Calculated properties

crystal & symmetry & case & theory & remark & result & expt. \\
\hline
fluorite-type PtSn2 & Fm-3m & +1% biaxial strain in the (111) plane & OFR2 & - & atomic volume 23 Å³ per atom & unstrained PtSn2 (Fm-3m): volume 22.19 Å³/atom (diffraction) \\
MgNiO2 & I41/amd & - & OFR2 & not the ground state; doubtful: it includes the strain energy of another functional's geometry & formation enthalpy -1.8 eV atom⁻¹ & - \\
KLaTi2O6 & C2/m & -1% uniaxial strain along [010] & PBEsol & - & atomic volume 17 Å³ per atom & - \\
NaCsSeF6 & P312 & (0001) plane strained biaxially by -1% & r²SCAN & - & calculated lowest direct bandgap 4.946 eV & - \\
EuOH & R-3m & - & MACE-MPA-0 (machine-learned potential) & - & atomic volume 14 Å³ per atom & - \\
Zr2AuAl2 & P4/mbm & - & N12 & - & atomic volume 19 Å³ per atom & - \\
Ge3Si3C2 & Pmm2 & - & HISS & - & calculated lowest direct bandgap 0.728 eV & - \\
ZrAuCu4 & F-43m & +1.6% biaxial strain in the (111) plane & LDA & - & D(E) averaged from about 0.2 eV below to about 0.2 eV above EF 0.555 states/eV per atom & - \\